We ran LDA on Zr2AlC MAX phase [P63/mmc] and found that its shear modulus is 97 GPa and its Young's modulus is 236 GPa.
When CaAl5 [#191] is calculated with r²SCAN, the net magnetic moment is 0.00 μB/atom.
When AgV2O6 [#2] is calculated with r2SCAN+U, the formation energy is -1.86 eV/atom.
When Cu3VO4 [I-42m] is calculated with a fit to the RPA's screening (on r2SCAN's bands), the inverse range of the screening is 1.37 Å⁻¹.
In experiments on SbSiTe3 (R-3), the band gap is 0.6 eV (powder, optical absorption edge). When SbSiTe3 [R-3] is calculated with HSE06, the calculated band gap is 0.71 eV.
We ran PBEsol against the same mixture relaxed again on Sc6Zr2O [C2/m] (compare: mixture) and found that its energy in PBEsol above the mixture of its competing phases is 29 meV per atom.
We ran r2SCAN+rVV10 on CuPSe [#62] and found that its formation energy is -0.18 eV/atom.
When the (100) surface of CuMg2AlSe4 [#31] is calculated with r2SCAN+rVV10, the surface energy is 0.59 J/m2.